Simulation summary

formula & symmetry & case & theory & remark & result & experiment \\
\hline
BiVS4 & P2/m & - & PBE+D3(BJ) & - & shortest distance from S to its first shell of neighbours 2.331 Å; longest distance from S to its first shell of neighbours 2.398 Å & - \\
Mg4Zn4S5Se3 & R3m, no. 160 & - & SevenNet-0 (machine-learned potential) & - & elastic constant C44 19.39 GPa; Poisson's ratio (Hill average) 0.324; longitudinal speed of sound in a polycrystal 5.045 km/s; transverse speed of sound in a polycrystal 2.575 km/s; elastic Debye temperature 302.2 K & - \\
BaTaO3 & Pm-3m, no. 221 & ε_biax = +3% in the (111) plane, all other strains zero & GGA-PBEsol & - & density of states within about 0.2 eV of the Fermi level 0.263 states/eV per atom & - \\
Cs3CoF6 & Fm-3m & - & AM05 & not the ground state & magnetic moment 0.40 μB/atom & - \\
wurtzite AlSb & - & -1.5% [0001] uniaxial strain & r²SCAN+D3(BJ) & - & volume 28.7 Å³/atom & unstrained AlSb (F-43m): volume = 28.86 Å³/atom (diffraction) \\
TiSnS4 & P3m1, no. 156 & - & vdW-DF-C09 & doubtful: it includes the strain energy of another functional's geometry & formation energy -1.07 eV/atom & - \\
Ta2O5 & Pmmn & -1.5% biaxial strain in the (010) plane & GGA-PBE & - & longest distance from Ta to its first shell of neighbours 2.250 Å; strain normal to the (010) plane 1.135 % & - \\
TiNbGe2Si2 & C2 & - & PET-OMAD-S (machine-learned potential) & - & formation energy -0.56 eV/atom & - \\
WMoSe4 & P-3m1, no. 164 & - & rVV10 & - & volume 21.4 Å³/atom & - \\
K2SeBr6 & Fm-3m & - & GGA-PBEsol & - & bulk modulus 15 GPa & bulk modulus = 16.7 GPa (Brillouin scattering / ultrasonics) \\
Ge9Si & R3m, no. 160 & - & GFN1-xTB (tight binding) & - & shear modulus (Hill average) 34.55 GPa; Young's modulus (Hill average) 88.87 GPa; elastic constant C11 119.6 GPa; elastic constant C12 46.63 GPa; elastic constant C13 41.72 GPa; elastic constant C33 124.4 GPa & - \\
AsSbSTe2 & - & two-dimensional (2D) nanosheet, under an in-plane biaxial strain of +3% & PET-MAD-S 1.6 (machine-learned potential) & - & energy relative to the unstrained cell 12.74 meV/atom; mean in-plane stress, positive in tension 2.289 N/m & - \\
Ti3Ni3GeSi2 & P-62m, no. 189 & - & MACE-MPA-0 (machine-learned potential) & - & elastic constant C44 112.8 GPa; Poisson's ratio (Hill average) 0.294; longitudinal speed of sound in a polycrystal 6.324 km/s; transverse speed of sound in a polycrystal 3.418 km/s; elastic Debye temperature 476.7 K & - \\
K2RbBiCl6 & Fm-3m, no. 225 & - & PET-OMAD-S (machine-learned potential) & - & volume 37.2 Å³/atom & - \\
GaS & R3m, no. 160 & lattice parameters set to GaSe values & HSE06@PBE & - & computed smallest direct gap 1.556 eV & unstrained GaS (P63/mmc): smallest direct gap = 2.92 eV (modulated reflectance at room temperature) \\
FePd & Pm-3m & - & DFT-LDA & not the ground state & formation energy 0.17 eV/atom & - \\
TiGeSi2O8 & Immm & +1% biaxial strain in the (100) plane & rSCAN & - & computed smallest direct gap 2.144 eV & - \\
HfSn3O8 & R-3m & - & MACE-MPA-0 (machine-learned potential) & - & formation energy -2.04 eV/atom & - \\
GaAl2P3 & Imm2, no. 44 & lattice parameters set to GaAl2As3 values & PET-OMat-S (machine-learned potential) & - & shear modulus (Hill average) 43.36 GPa; Young's modulus (Hill average) 98.01 GPa & - \\
Mo2Ru3 & P-3m1, no. 164 & at a pressure of 10 GPa & r2SCAN meta-GGA & - & density of states within about 0.2 eV of the Fermi level 0.918 states/eV per atom & - \\
YAlO3 & R32, no. 155 & -3% [0001] uniaxial strain & MACE-MPA-0+D3(BJ) (machine-learned potential) & - & volume 11.3 Å³/atom & unstrained YAlO3 (P63/mmc): volume = 12.34 Å³/atom (diffraction) \\
SnGe2S3 & P-3m1 & - & GGA-PBEsol & - & lowest optical phonon at the zone centre (negative if imaginary) -73.95 cm⁻¹ & - \\
MgZnO2 & R-3m, no. 166 & +2% isotropic strain within the (0001) plane & rSCAN & - & computed band gap 3.18 eV & Mg0.5Zn0.5O (alloy): band gap = 4.5 eV (film, metastable solid solution) \\
In2AsSb & P-4m2, no. 115 & - & GGA-PBEsol & doubtful & elastic constant C44 28.49 GPa; Poisson's ratio (Hill average) 0.311; Vickers hardness (empirical estimate) 3.161 GPa; longitudinal speed of sound in a polycrystal 3.679 km/s; transverse speed of sound in a polycrystal 1.926 km/s; elastic Debye temperature 203.4 K & - \\